Compound	Space group	System	Method	Remark	Result	lab value
Cd2Ge2AsP3	C2	(201) facet	r2SCAN	-	surface energy 0.74 J/m²	-
BeMo2	I4/mcm	(112) facet	r2SCAN	-	surface energy 3.16 J/m²	-
Na2SiOS2	Cmc2_1	(210) facet	r2SCAN+rVV10	-	surface energy 0.38 J/m²	-
Hg4MgTe5	I-4m2	-	r2SCAN	without scattering by electrons	lattice thermal conductivity along a at 300 K by the Boltzmann equation in r2SCAN 0.77 W/(m K); lattice thermal conductivity along b at 300 K by the Boltzmann equation in r2SCAN 0.77 W/(m K); lattice thermal conductivity along c at 300 K by the Boltzmann equation in r2SCAN 0.62 W/(m K); mean lattice thermal conductivity with one isotope of each element at 300 K by the Boltzmann equation in r2SCAN 0.72 W/(m K); lattice thermal conductivity in its best direction at 300 K by the Boltzmann equation in r2SCAN 0.77 W/(m K)	-
NbNi5Cu2	I4/mmm	-	r2SCAN	-	density 9.30 g/cm³; energy above competing phases 29 meV/atom; cohesive energy 4.78 eV/atom; states at Fermi level 0.43 per eV per atom	-
Nb2CuCS2	P3m1	-	r2SCAN	-	volume 14.7 Å³ per atom	-
RaF2	Fm-3m	-	r2SCAN	-	net magnetic moment 0.00 μB per atom	-
Sn3Se4	Pbam	temperature: 300	r2SCAN+rVV10	-	share of the heat-carrying phonons' scattering that is by four-phonon collisions at 300 K by the Boltzmann equation in r2SCAN 11.6 %; free path beyond which half of the heat is carried at 300 K by the Boltzmann equation in r2SCAN 10.3 nm	-
Ga16Co3Gd4	P4/mmm	-	r2SCAN	-	shear modulus 66 GPa; Young's modulus 161 GPa	-
Nb5Ge3	I4/mcm	(001) surface	r2SCAN	-	surface energy 1.96 J/m²	-
SnZrO4	P2/c	temperature: 300	Boltzmann equation in the hybrid HSE06	-	mean lattice thermal conductivity at 300 K by the Boltzmann equation in HSE06 13.60 W/(m K); lattice thermal conductivity in its worst direction at 300 K by the Boltzmann equation in HSE06 11.14 W/(m K); ratio of the best direction's lattice thermal conductivity to the worst's at 300 K by the Boltzmann equation in HSE06 1.37; mean width of the phonons, as a share of their frequency, at 300 K by the Boltzmann equation in HSE06 1.33 %; share of the lattice thermal conductivity that is tunnelling between modes at 300 K by the Boltzmann equation in HSE06 2.87 %	-
Mo2Nb3	I4/mmm	-	G0W0 from r2SCAN	-	lifetime of electrons at 2 eV by G0W0 14.5 fs; inelastic mean free path of electrons at 2 eV by G0W0 8.8 nm; inelastic mean free path of electrons at 5 eV by G0W0 1.0 nm; lifetime of holes at 2 eV by G0W0 4.8 fs; inelastic mean free path of holes at 2 eV by G0W0 1.4 nm	-
Ga3Fe13	Amm2	-	r2SCAN	-	shear modulus 63 GPa; Young's modulus 166 GPa	-
Lu2Ge2O7	C2/m	-	HSE06, of the electrons alone, at long wavelengths	-	birefringence 0.036; refractive index 1.778	-
Ir2Mg3Y4	P2/m	(10-1) facet	r2SCAN	-	surface energy 0.79 J/m²	-
hexagonal SnFe	-	-	phonons alone in PBEsol, with the spins held in order, at 300 K	-	phonon-limited mean free path of electrons at 300 K 5.3 nm; phonon-limited resistivity at 300 K 29.66 μΩ cm	resistivity 75 μΩ cm (single crystal, along c, 295 K, low end of the abstract's range over current directions)
ZnMg3O4	I4/mmm	-	r2SCAN, of the electrons alone, at long wavelengths	-	birefringence 0.021; refractive index 1.845	-
ZrWO4	P2/c	-	r2SCAN	-	volume 12.0 Å³ per atom	-
Hf5TiC6	C2/m	-	r2SCAN	-	phonon-limited resistivity at 300 K along the best direction in r2SCAN 14.81 μΩ cm	-
VCo2Ge	Fm-3m	-	r2SCAN	-	formation energy -0.25 eV per atom	-
Ba5Ga2Bi	I4/mcm	-	r2SCAN	-	bulk modulus 22 GPa	-
Zn3Te2Se	Cc	-	r2SCAN+rVV10	-	bulk modulus 57 GPa	-
VPtO4	I4_1md	-	Boltzmann equation in r2SCAN+U	without scattering by spins	ratio of the best direction's lattice thermal conductivity to the worst's at 300 K by the Boltzmann equation in r2SCAN+U 1.53; lattice thermal conductivity in its worst direction at 300 K by the Boltzmann equation in r2SCAN+U 22.51 W/(m K); mean lattice thermal conductivity at 300 K by the Boltzmann equation in r2SCAN+U 26.50 W/(m K)	-
Cu2BeSiTe4	I-42m	-	HSEsol	-	electronic permittivity 8.94; lowest optical vibration at Γ 70 cm⁻¹; highest vibration at Γ, with the longitudinal shift 491 cm⁻¹	-
ZrDy2S5	Pnma	-	r2SCAN+rVV10	-	bulk modulus 95 GPa	-
In5Pd2Sc4	Pbam	-	r2SCAN	-	formation energy -0.64 eV per atom	-
Ti2CuSi2	C2/m	-	anisotropic Eliashberg theory in r2SCAN	-	superconducting temperature by anisotropic Eliashberg theory in r2SCAN, with any correction for spin-orbit coupling 0.0 K	-
GeSi7	P-43m	-	r2SCAN	-	electronic permittivity by r2SCAN 12.04	-
Bi2SrTe4	R-3m	(0001) facet	r2SCAN+rVV10	-	ionization potential 5.88 eV	-
GaIn2Na	Pnma	(001) facet	r2SCAN+rVV10	-	work function 3.45 eV	-
Mg6MnO8	Fm-3m	-	Boltzmann equation in r2SCAN+U	without scattering by spins	ratio of the best direction's lattice thermal conductivity to the worst's at 300 K by the Boltzmann equation in r2SCAN+U 1.00; lattice thermal conductivity in its worst direction at 300 K by the Boltzmann equation in r2SCAN+U 16.91 W/(m K); mean lattice thermal conductivity in r2SCAN+U at 300 K 16.91 W/(m K)	-
BeV4C2	Cmcm	-	r2SCAN	-	width of the hyperbolic range of photon energy 0.00 eV; chroma C* 1; lightness L* 78; redness a* 1; yellowness b* 1; least plasma energy over polarisations 1.82 eV	-